Calculated properties

Within r2SCAN meta-GGA, As<sub>3</sub>N<sub>5</sub> (#44) (biaxial ε<sub>∥</sub> = -1.2%, (100) plane) is found to have a cell volume per atom of 11.1 Å3/atom.

When Tl2Cu2SnS4 (Ibam) is measured, the volume is 22.58 Å³/atom (175 K, diffraction). Within GGA-PBE, Tl2Cu2SnS4 (Ibam) is found to have a cell volume per atom of 24.1 Å3/atom.

Within PET-MAD-S 1.6 (machine-learned potential), ordered W<sub>0.5</sub>Mo<sub>0.5</sub>O<sub>2</sub> (#113) is found to have a cell volume per atom of 11.1 Å3/atom.

TaRuN<sub>2</sub> (#174) was studied in PET-MAD-S 1.6 (machine-learned potential), where its cell volume per atom equals 11.0 Å3/atom.

LaTaCoAu (#38) was studied in MACE-MPA-0 (machine-learned potential), where its cell volume per atom equals 20.9 Å3/atom.

Pb<sub>3</sub>ZrTi<sub>2</sub>O<sub>9</sub> (#8) (biaxial ε<sub>∥</sub> = -0.5%, (001) plane) was studied in GGA-PBEsol, where its cell volume per atom equals 13.0 Å3/atom.

LaNi<sub>2</sub>Zn (#194) was studied in GGA-PBEsol, where its cell volume per atom equals 15.7 Å3/atom.

Within GGA-PBEsol, TiMoN2 (P-6m2) (at 4 GPa) is found to have a cell volume per atom of 9.4 Å3/atom.

SrMgMn2O5 (Pmmm) was studied in MACE-MPA-0 (machine-learned potential) (remark: not the ground state), where its cell volume per atom equals 12.5 Å3/atom.

ZrGeSi<sub>2</sub>O<sub>8</sub> (#10) was studied in GGA-PBE, where its cell volume per atom equals 9.7 Å3/atom.

Within PET-OMat-S (machine-learned potential), ordered Ta<sub>0.25</sub>Nb<sub>0.75</sub>As<sub>0.5</sub>P<sub>0.5</sub> (#8) is found to have a cell volume per atom of 16.9 Å3/atom.

Within GGA-PBEsol, PbSnSe<sub>2</sub> (#166) is found to have a cell volume per atom of 28.4 Å3/atom.

As measured, BaSnO3 (Pm-3m) has a volume of 13.87 Å³/atom (diffraction). Within GGA-PBE, cubic BaSnO3 (Pm-3m) is found to have a cell volume per atom of 15.1 Å3/atom.

Experiment gives LaScO3 (Pnma) at ambient pressure a volume of 13.31 Å³/atom (diffraction). Within SCAN, lanthanum scandate (LaScO<sub>3</sub>) (#167) (pressure: 4 GPa) is found to have a cell volume per atom of 13.0 Å3/atom.

Within MACE-MPA-0 (machine-learned potential), TaNiAl<sub>2</sub> (#139) (remark: doubtful: it relaxed to a cell whose proportions differ from the given one's by over 8%) is found to have a cell volume per atom of 14.2 Å3/atom.

When unstrained Na2CO3 (C2/m) is measured, the volume is 11.39 Å³/atom (110 K, diffraction). Within GGA-PBE, sodium carbonate (Na<sub>2</sub>CO<sub>3</sub>) (#12) (biaxial ε<sub>∥</sub> = +1.5%, (001) plane) is found to have a cell volume per atom of 12.2 Å3/atom.

Within MACE-MPA-0 (machine-learned potential), Fe<sub>5</sub>Pt<sub>3</sub>Ni<sub>2</sub> (#10) is found to have a cell volume per atom of 13.1 Å3/atom.

Within r2SCAN meta-GGA, InAl2Sb3 (Imm2) is found to have a cell volume per atom of 31.3 Å3/atom.

Experimentally, unstrained PbTe (Fm-3m) has a volume of 33.60 Å³/atom (diffraction). Within GGA-PBEsol, B1 lead telluride (biaxial ε<sub>∥</sub> = +1%, (001) plane) is found to have a cell volume per atom of 34.1 Å3/atom.

SnMoO<sub>5</sub> (#38) (pressure: 10 GPa) was studied in r2SCAN+D3(BJ), where its cell volume per atom equals 13.1 Å3/atom.

NaTaN2 (R-3m) (+1.5% biaxial strain in the (0001) plane) was studied in GGA-PBEsol, where its cell volume per atom equals 12.1 Å3/atom.

Experiment gives unstrained InP (F-43m) a volume of 25.41 Å³/atom (diffraction). Within SevenNet-0 (machine-learned potential), indium phosphide (InP) (biaxial ε<sub>∥</sub> = -3%, (001) plane) is found to have a cell volume per atom of 25.5 Å3/atom.

Within CHGNet 0.3.0 (machine-learned potential), Ta<sub>2</sub>TiC<sub>3</sub> (#12) (uniaxial strain ε = -1.5% along [100]) is found to have a cell volume per atom of 10.9 Å3/atom.

Sr<sub>2</sub>PbMgNb<sub>2</sub>O<sub>9</sub> (#164) (pressure: 10 GPa) was studied in GGA-PBE, where its cell volume per atom equals 12.4 Å3/atom.

Within GGA-PBE, SnPbSi (#6) is found to have a cell volume per atom of 32.6 Å3/atom.

When WN (P-6m2) is measured, the volume is 10.23 Å³/atom (diffraction). Within GGA-PBEsol, δ-tungsten mononitride is found to have a cell volume per atom of 10.1 Å3/atom.

Experimentally, unstrained NdTaO4 (C2/c) has a volume of 13.06 Å³/atom (diffraction). M′-neodymium tantalate (biaxial ε<sub>∥</sub> = -1%, (010) plane) was studied in PET-OMat-S (machine-learned potential), where its cell volume per atom equals 13.4 Å3/atom.

Experiment gives Ga2O3 (C2/m) a volume of 10.44 Å³/atom (273 K, diffraction). β-Ga2O3 (C2/m) was studied in GGA-PBEsol, where its cell volume per atom equals 10.7 Å3/atom.

Within DFT-LDA, K<sub>5</sub>AuPSb (#186) is found to have a cell volume per atom of 33.1 Å3/atom.

ordered Ba<sub>0.5</sub>Sr<sub>0.5</sub>Zr<sub>0.5</sub>Ti<sub>0.5</sub>O<sub>3</sub> (#47) was studied in GGA-PBEsol, where its cell volume per atom equals 13.3 Å3/atom.

Cu<sub>2</sub>PdSn (#216) was studied in PET-OMat-S (machine-learned potential), where its cell volume per atom equals 15.3 Å3/atom.

In experiments on CdSe (P63mc), the volume is 28.05 Å³/atom (diffraction). zinc-blende CdSe (F-43m) was studied in r2SCAN meta-GGA, where its cell volume per atom equals 28.7 Å3/atom.